DFT results

Formula, Space group, System, measured, Theory, Remark, Result
Sn2Ge7C3, "P3m1, trigonal", -, -, DFT (PBE), -, energy of formation 0.63 eV/atom
BiSbTe3, -, "2D sheet, ε_biax = +4.5% in plane", -, DFT (PBEsol), -, theoretical band gap 0.36 eV
SrPbHf2O6, "P4/mmm, tetragonal", -, -, DFT (PBE), -, theoretical smallest direct gap 3.308 eV
α-Ga2O3, R-3c, -2% uniaxial strain along [0001], "unstrained Ga2O3 (C2/m): volume = 10.44 Å³/atom (273 K, diffraction)", GFN1-xTB (tight binding), -, volume 10.3 Å³/atom
ZrTi2SnTe8, "C2/m, monoclinic", -2.25% strain applied along the [010] axis, -, PBE+D3(BJ), -, lattice constant a 12.71 Å; lattice constant b 7.638 Å; lattice constant c 9.243 Å; density 6.588 g/cm³; mean distance to the nearest neighbour 2.792 Å; shortest distance from Sn to its first shell of neighbours 2.938 Å
TiSO5, Pnma, -1% uniaxial strain along [010], -, BLYP, -, theoretical band gap 2.18 eV
ScGaO3, "R3c, rhombohedral", (0001) in-plane biaxial strain of +2%, -, DFT (PBE), doubtful, energy relative to the unstrained cell 9.548 meV/atom
ZrHfSiGe, Pmm2, -, -, r2SCAN meta-GGA, -, density 8.326 g/cm³; mean distance to the nearest neighbour 2.715 Å; lattice constant a 3.925 Å; lattice constant b 7.528 Å; lattice constant c 5.001 Å; mean distance from the Hf site to its 12 nearest neighbours 3.001 Å
GeBiSb3Te7, "P3m1, trigonal", "under biaxial strain of +3% in the (0001) plane, other dimensions fixed", -, rev-vdW-DF2, -, "energy relative to the unstrained cell 15.81 meV/atom; mean in-plane stress, positive in tension 2.487 GPa"
Pt3IrSi4, "Pm, monoclinic", -, -, rSCAN, doubtful: it includes the strain energy of another functional's geometry, energy of formation -0.69 eV/atom
GeBiSbTe4, -, "2D sheet, ε_biax = -1% in plane", -, HSE06 hybrid DFT, doubtful, ionization energy 4.81 eV
Sc3In2N5, "I4/mmm, tetragonal", +1.5% strain applied along the [001] axis, -, DFT (PBE), -, mean transverse strain -0.389 %
rutile germanium oxide, -, at a pressure of 8 GPa, GeO2 (P42/mnm) at ambient pressure: volume = 9.20 Å³/atom (diffraction), BLYP+D3, -, volume 9.7 Å³/atom
cubic strontium titanium oxide, "Pm-3m, cubic", at a pressure of 16 GPa, "SrTiO3 (Pm-3m) at ambient pressure: band gap = 3.2 eV (powder, photoelectrochemical photocurrent spectrum)", DFT (PBEsol), -, theoretical band gap 1.98 eV
Ba2ZrTiO6, "P4/mmm, tetragonal", (110) in-plane biaxial strain of -2%, "unstrained Ba2ZrTiO6 (alloy, Pm-3m): band gap = 3.3 eV (diffuse reflectance)", DFT (PBEsol), -, theoretical band gap 2.24 eV
Ag, Fm-3m, -, bulk modulus = 103.6 GPa, r2SCAN meta-GGA, -, bulk modulus 105 GPa